tetragonal gold manganese vanadium fluoride (AuMnVF6) in P42nm by PBE+U → ΔH_f -2.48 eV atom⁻¹
orthorhombic mercury chromium germanide (Hg2CrGe2) in Imm2 by PBE (remark: doubtful: it includes the strain energy of another functional's geometry) → ΔH_f 0.41 eV atom⁻¹
orthorhombic HfTaSiGe in Pmn21 by LDA (remark: doubtful: it includes the strain energy of another functional's geometry) → ΔH_f -0.34 eV atom⁻¹
orthorhombic GeBi2SeTe3 in Imm2 by SevenNet-0 (machine-learned potential) → ΔH_f -0.17 eV atom⁻¹
cubic platinum sulfide (Pt3S4) in Fd-3m by PBEsol → ΔH_f -0.37 eV atom⁻¹
ErFeCo3B in P6/mmm by PBE → ΔH_f -0.34 eV atom⁻¹
AgVOSe in Pmm2 by WC (remark: doubtful: it includes the strain energy of another functional's geometry) → ΔH_f -0.75 eV atom⁻¹
orthorhombic calcium tin hafnium oxide (CaSnHf2O6) in Amm2 by SevenNet-l3i5 (machine-learned potential) → ΔH_f -2.93 eV atom⁻¹
LaB4 in P4/mbm by r2SCAN → ΔH_f -0.63 eV atom⁻¹
tetragonal ruthenium cobalt silicide (RuCoSi4) in P4/mmm by PBEsol → ΔH_f -0.45 eV atom⁻¹
trigonal In6SbAs5 in P3m1 by r2SCAN → ΔH_f -0.36 eV atom⁻¹
δ-TiCu by PBE (remark: doubtful: it includes the strain energy of another functional's geometry) → ΔH_f -0.03 eV atom⁻¹ [experimental value: TiCu (P4/nmm): formation enthalpy -22.25 kJ/mol (calorimetry)]
VNb2GeSi5 in I4mm by r2SCAN → ΔH_f -0.33 eV atom⁻¹
cubic SrPbTiSnO6 in F-43m by MACE-MPA-0 (machine-learned potential) → ΔH_f -2.41 eV atom⁻¹
GaP in R-3m by PBE → ΔH_f -0.29 eV atom⁻¹ [experimental value: GaP (cubic, F-43m): formation enthalpy -102.5 kJ/mol (298 K)]
cubic tantalum aluminum antimonide (Ta6AlSb) in Pm-3 by PET-OMAD-S (machine-learned potential) → ΔH_f -0.15 eV atom⁻¹
EuNi2Ge4 in Fddd by PBE+U → ΔH_f -0.24 eV atom⁻¹
W2SeS3, nanosheet by LDA → ΔH_f -0.88 eV atom⁻¹
rhombohedral iridium vanadium ruthenium oxide (IrV2RuO6) in R3 by r2SCAN → ΔH_f -1.75 eV atom⁻¹
hexagonal hafnium platinum silicide (HfPt6Si6) in P6/mmm by PBE (remark: doubtful: it includes the strain energy of another functional's geometry) → ΔH_f -0.36 eV atom⁻¹
trigonal zirconium titanium nitride (Zr5TiN6) in P-3m1 by r2SCAN+SOC (remark: doubtful: it includes the strain energy of another functional's geometry) → ΔH_f -1.92 eV atom⁻¹
Eu3Zn3Sb4 in I-43d by PBE+U → ΔH_f -0.64 eV atom⁻¹
monoclinic GeSn6C in Pm by SCAN (remark: doubtful: it includes the strain energy of another functional's geometry) → ΔH_f 0.43 eV atom⁻¹
trigonal Mo2SeTe3 in P3m1 by rVV10 → ΔH_f -0.26 eV atom⁻¹
cubic dirubidium molybdate in Fd-3m by r2SCAN (remark: doubtful: it includes the strain energy of another functional's geometry) → ΔH_f -2.23 eV atom⁻¹ [experimental value: Rb2MoO4 (C2/m): formation enthalpy -1493.7 kJ/mol, or -2.2116 eV/atom]
hexagonal indium aluminum arsenide (InAlAs2) in P-6m2 by r2SCAN → ΔH_f -0.15 eV atom⁻¹
Fe3Co4 in R-3m by SevenNet-0 (machine-learned potential) → ΔH_f -0.02 eV atom⁻¹
B20 manganese silicide by LDA (remark: doubtful: it includes the strain energy of another functional's geometry) → ΔH_f -0.49 eV atom⁻¹ [experimental value: formation enthalpy -60.7 kJ/mol (298 K)]
tetragonal lead tin selenide (PbSn4Se5) in I4/mmm by vdW-DF → ΔH_f -0.54 eV atom⁻¹
Sb4S3Te3 in C2/m by r2SCAN+D3(BJ) (remark: doubtful: it includes the strain energy of another functional's geometry) → ΔH_f -0.17 eV atom⁻¹
Ga2SbI in P-6m2 by rev-vdW-DF2 → ΔH_f -0.11 eV atom⁻¹
hexagonal SbVC2 in P63mc by PET-OMat-S (machine-learned potential) → ΔH_f 0.79 eV atom⁻¹